DFT results

| compound | symmetry | case | functional | remark | result | experiment |
|---|---|---|---|---|---|---|
| orthorhombic ordered Mg0.5Cd0.5S0.75Se0.25 | Cmmm | neutral O_{i} center, -1% biaxial strain in the (010) plane ({001} in the parent tetragonal cell), 32-atom supercell, referenced to the pure elements | DFT-LDA | doubtful: it includes the strain energy of another functional's geometry | formation energy -1.74 eV | - |
| rock-salt TiN | Fm-3m | (110) surface, 7.4 Å film | GGA-PBEsol | - | work function 3.13 eV | TiN (Fm-3m): work function = 3.75 eV |
| monoclinic Bi2Sb4Se3Te6 | C2/m | 2D sheet, 1-layer-thick film | PBE+D3(BJ) | - | cleavage energy 0.43 J/m2 | - |
| rutile TiO2 | P4_2/mnm | - | PET-MAD-S 1.6 (machine-learned potential) | - | volume 10.4 Å³/atom | volume = 10.38 Å³/atom (diffraction) |
| AlSn7Te8 | Fmm2 | close pair | rSCAN | doubtful: it includes the strain energy of another functional's geometry | interaction energy of the pair (negative for attraction) 0.355 eV | - |
| Janus PtSSe | P3m1 | sheet, 2 layers | r²SCAN | doubtful | ionization potential 5.96 eV | - |
| tetragonal Nb2AsPO10 | P-4m2 | - | GGA-PBE | doubtful | hole mass (harmonic mean over directions) 2.232 m_e | - |
| monoclinic SnZrGeSiO8 | Pm | N_{O} center (next to 2 Ge and 1 Sn), x_N = 12.5% | MS2 | - | net spin moment of the cell 1 μB; largest spin moment on one atom 0.604 μB | - |
| stishovite (SiO2) | P42/mnm | - | non-SCC DFTB (tight binding) | - | volume 7.5 Å³/atom | volume = 7.75 Å³/atom (diffraction) |
| trigonal Pd3Ir | P-3m1 | (10-10) surface, 4.7 Å thin film | DFT-LDA | - | mean distance to the nearest neighbour 2.580 Å; distance between the film's outermost nuclei 2.672 Å; shortest distance between two atoms 2.516 Å | - |
| trigonal MoNbS4 | P-3m1 | neutral V_{Mo} center, periodic cell with 36 atoms | PBE+D3(BJ) | - | mean outward shift of the defect site's first shell of neighbours 0.014 Å; largest shift of a host atom 0.318 Å | - |
| rhombohedral TaAgO3 | R-3c | Ti_{Ta} center, site fraction 1/8 | GGA-PBEsol | doubtful: the moment doesn't fit the electron count, so bands are partly filled on this k-mesh | calculated widest gap near the Fermi level 1.829 eV; calculated gap between filled and empty levels 0.000 eV | - |
| diamond-cubic Ge | - | (001) surface, hydrogen-terminated film, 13.0 Å thick | HSE | - | calculated band gap 1.41 eV | - |
| monoclinic ordered WS1.5Se0.5 | Cm | 2D sheet, 3 ML | r²SCAN | doubtful | ionization potential 4.67 eV | - |
| diamond cubic Si | Fd-3m | (001) surface, 5.4 Å film, hydrogen-capped | DFT-LDA | - | calculated smallest direct gap 1.950 eV | bulk Si (Fd-3m): smallest direct gap = 3.29 eV (single crystal, 300 K, low-field Schottky-barrier electroreflectance) |
| LaIrGe3 | I4mm | - | DFT-LDA | - | density of states within about 0.4 eV of the Fermi level 0.328 states/eV per atom | - |
| monoclinic Nb2Ta4N3 | C2/m | - | r2SCAN+rVV10 | doubtful: it includes the strain energy of another functional's geometry | energy of mixing from Nb2N and Ta2N in the P-31m structure -3.347 meV/atom | - |
| monoclinic ordered Ge0.5Si0.5O2 | Pc | neutral H_{i} center, 24-atom cell, μi = μi(pure element) | GGA-PBEsol | - | formation energy 1.61 eV | - |
| triclinic ScLuGeSiO7 | P1 | - | GGA-PBEsol | - | electron effective mass 0.48 m_e | - |
| graphite (C) | P6_3/mmc | neutral V_{C} center (site 1 of 2), periodic cell with 36 atoms | rev-vdW-DF2 | doubtful: the moment doesn't fit the electron count, so bands are partly filled on this k-mesh | net spin moment of the cell 0.747 μB; largest spin moment on one atom 0.128 μB | - |
| monoclinic ordered In0.5Ga0.5P0.5As0.5 | Cm | neutral P_{As} center (next to 1 Ga and 3 In), periodic cell with 36 atoms | GGA-PBE | - | mean outward shift of the defect site's first shell of neighbours -0.065 Å; largest shift of a host atom 0.070 Å | - |
| tetragonal MgCaSr2F8 | I4/mmm | - | GGA-PBE | - | hole mass (harmonic mean over directions) 2.321 m_e; highest zone-centre vibration of the computed cell 382.4 cm⁻¹ | - |
| rhombohedral Li2GeWO6 | R-3 | - | PET-OMAD-S (machine-learned potential) | - | elastic constant C44 122.3 GPa; Poisson's ratio (Hill average) 0.236; longitudinal speed of sound in a polycrystal 6.815 km/s; transverse speed of sound in a polycrystal 4.006 km/s; elastic Debye temperature 623.4 K | - |
| Si3H | - | neutral H vacancy in a sheet, 32-atom cell, H-rich | vdW-DF2 | doubtful: it includes the strain energy of another functional's geometry | formation energy 1.21 eV | - |